DFT results

Measurements on GaSb (F-43m) find a density of 5.6 g/cm³ and a = 6.096 Å (zincblende, 300 K). With PBEsol, we obtain for zinc-blende GaSb (F-43m) a mass per unit volume of 5.569 g/cm^3, a mean NN distance of 2.647 Å, an a-axis length of 6.113 Å and a shortest interatomic distance involving Ga of 2.647 Å.

Experiment gives C2H12N12O4 (C2/c) at ambient pressure a volume of 9.21 Å³/atom (173 K, diffraction). Calculations on C2H12N12O4 (#15) (pressure: 2 GPa) with r2SCAN+D3(BJ) yield an average volume per atom of 8.4 Å³/atom.

With r2SCAN+D3(BJ), we obtain for C3F6 (P-1) a computed band-gap energy of 5.42 eV.

With WC, we obtain for Ca4AsS2Cl (#139) a wavenumber of the lowest-lying optical phonon at the Brillouin zone centre (negative if imaginary) of 100.5 cm⁻¹.

With PET-OMat-S (machine-learned potential), we obtain for InGa2Al2P5 (#119) (biaxially strained by -4.5% in the (001) plane) an E(ε) − E(0) of 35.82 meV/atom and a mean biaxial stress (tension positive) of -6.128 GPa.

Calculations on Zr4Au4AlGa3 (#215) with LDA+SOC yield an average volume per atom of 19.6 Å³/atom.

Calculations on Zr2Co3Ni (R-3m) (-0.75% biaxial strain in the (10-10) plane) with PBEsol yield a near-Fermi-level density of states (DOS, window half-width ≈ 0.2 eV) of 1.221 states/eV per atom, an E(ε) − E(0) of 1.676 meV/atom and a mean biaxial stress (tension positive) of -2.839 GPa.

With MS-PBEl, we obtain for AlW4Mo5 (#123) (remark: doubtful) a near-Fermi-level density of states (DOS, window half-width ≈ 0.2 eV) of 0.670 states/eV per atom.

With PBEsol, we obtain for Si4Ge3Sn (Pmm2) (+4.5% biaxial strain in the (010) plane, other dimensions held) a wavenumber of the lowest-lying optical phonon at the Brillouin zone centre (negative if imaginary) of 73.10 cm⁻¹.

With HSE06, we obtain for Li4Si2S5O (#8) (remark: doubtful) an average electron effective mass of 0.71 m_0.

With HSE06, we obtain for Mg3Pd4Ga2 (P-3m1) (+1.2% biaxial strain in the (0001) plane) a computed band-gap energy of 0.00 eV.

Calculations on Mn6GaGe (#123) with r2SCAN yield an average volume per atom of 13.3 Å³/atom.

With PBEsol, we obtain for BaAu2HfS4 (I222) a formation energy per atom of -1.10 eV per atom.

With PBEsol, we obtain for MnAl2B2 (#127) (remark: without LO-TO splitting) a top zone-centre optical mode of 783 cm⁻¹.

As measured, Te0.4Se0.6 (alloy, P3121) has a band gap of 1.25 eV (film, transmittance and reflectance). Calculations on Se3Te2 (Cc) (+2.4% biaxial strain in the (001) plane) with HSE06+D3(BJ) yield a computed minimum direct band gap of 1.736 eV.

With r2SCAN, we obtain for Mg2SeS (#115) a computed band-gap energy of 3.48 eV.

Calculations on Rb3KCu2P2 (#6) with BEEF-vdW yield an average electron effective mass of 0.31 m_0.

With r2SCAN, we obtain for Ti2Pd2GaSb (#40) an average volume per atom of 18.6 Å³/atom.

With r2SCAN, we obtain for Zr3Ir2PdZnIn2 (Amm2) a formation energy per atom of -0.77 eV per atom.

With PBEsol, we obtain for KBaP (#216) an average electron effective mass of 0.26 m_0.

With PET-OMat-S (machine-learned potential), we obtain for ScTiCoIn (#99) a wavenumber of the lowest-lying optical phonon at the Brillouin zone centre (negative if imaginary) of 99.44 cm⁻¹.

Calculations on C6H12N2S4 (#2) (pressure: 1 GPa) with rVV10 yield an average volume per atom of 10.1 Å³/atom.

With vdW-DF2, we obtain for Sc2FeGaC (#123) a near-Fermi-level density of states (DOS, window half-width ≈ 0.2 eV) of 0.705 states/eV per atom.

With PBEsol, we obtain for TaPt2Cu (#123) an average volume per atom of 14.6 Å³/atom.

With SevenNet-0 (machine-learned potential), we obtain for CaMn2As2 (#129) (remark: not the ground state) a formation energy per atom of -0.47 eV per atom.

Calculations on RhSi4O10 (P4/ncc) with LDA+U (remark: doubtful) yield an average electron effective mass of 3.40 m_0.

Calculations on Ba2GaO3Br (#129) with HSE06 yield an average electron effective mass of 0.37 m_0.

Calculations on NaLi2Rh3Te6 (#148) with TASK yield an average electron effective mass of 0.48 m_0.

With LDA, we obtain for C6H5ClN2 (#2) (remark: doubtful) a directionally averaged hole effective mass (harmonic mean) of 3.905 m_0.

Calculations on BaRh3Sn2 (#191) (biaxially strained by -2% in the (11-20) plane) with r2SCAN+SOC yield a mean biaxial stress (tension positive) of -5.078 GPa.

Calculations on CdPb4S4Se (#160) with PBEsol yield a directionally averaged hole effective mass (harmonic mean) of 0.193 m_0.

Calculations on NbPd2Al (#123) with HSE12s yield a computed band-gap energy of 0.00 eV.